Formula, Space group, System, Theory, Remark, Result, observed
Al2Ir, "P31m, no. 157", -, rev-vdW-DF2, -, density of states within about 0.4 eV of the Fermi energy 0.251 states/eV per atom, -
In6PAs5, R3, "neutral As vacancy (site 3 of 3), 48-atom cell, from the pure elements", DFT (LDA), doubtful: it includes the strain energy of another functional's geometry, energy of formation 2.72 eV, -
palmierite-type Ba3O8V2, -, "Hf_{V}, 1/4 substitution", hybrid DFT (HSE06), -, calculated width of the largest electronic gap close to EF 3.606 eV; calculated energy of the lowest unoccupied state relative to the highest occupied state 1.558 eV; net spin magnetisation per cell 1 Bohr magnetons; largest local spin magnetic moment μ_spin 0.432 Bohr magnetons, "undoped Ba3O8V2 (R-3m): band gap = 3.57 eV (powder, UV-vis diffuse reflectance)"
La2Y4Sn3O2, I4/mmm, "neutral Y-on-Sn antisite (8-fold site), 33-atom cell", r²SCAN+D3(BJ)-ATM, "doubtful: the average over energy may be far from the value at the Fermi level itself, and can even change the other way", density of states within about 0.4 eV of the Fermi energy 0.727 states/eV per atom, -
BaGaZn3, "I4mm, no. 107", "Zn_{i}^{×}, 25-atom supercell, referenced to the pure elements", DFT-PBEsol, -, energy of formation 0.95 eV, -
Ge2PdSrZn, "I-4m2, no. 119", "Pt_{Pd}, 1/5 substitution", DFT (r2SCAN), -, density of states within about 0.4 eV of the Fermi energy 0.318 states/eV per atom, -
NaS2Sc, "R-3m, no. 166", "As_{S}, 1/14 substitution", hybrid DFT (HSE06), "doubtful: a hybrid seldom loses a moment, so this one has probably kept a false state from its start", calculated width of the largest electronic gap close to EF 2.084 eV; calculated energy of the lowest unoccupied state relative to the highest occupied state 0.000 eV; net spin magnetisation per cell 0.000 Bohr magnetons; largest local spin magnetic moment μ_spin 0.000 Bohr magnetons, -
AgAu2Cu2Ni4, "Cm, no. 8", -, DFT (r2SCAN), -, Ag–neighbour distance averaged over the 12 closest atoms 2.676 Å; Cu–neighbour distance averaged over the 12 closest atoms 2.637 Å, -
Cr2Co, I4/mmm, "(101) surface, 9.4 Å film", MEAM (force field), -, surface energy 2.03 J m-2, -
AlAs2Ga3P2, "Amm2, no. 38", "Sb_{As}, 1/8 substitution", vdW-DF-cx, doubtful: it includes the strain energy of another functional's geometry, energy of substitution 0.80 eV, -
BHfIr6Zr, "F-43m, no. 216", -, mBEEF, -, V/N 14.1 Å3/atom, -
Al5Co2RhRu2, "P1, no. 1", "Pt_{Co} (14-fold site), 1/6 substitution", r²SCAN+rVV10, -, energy of substitution -1.52 eV, -